First-principles data

Crystal & Symmetry & Method & Fe spin moment [μ_B] & V spin moment [μ_B] & experiment \\
\hline
FeV2O4 & Fd-3m & r2SCANh & 3.30 & 1.53 & ordered moment 0.85 μB (spinel, for V) \\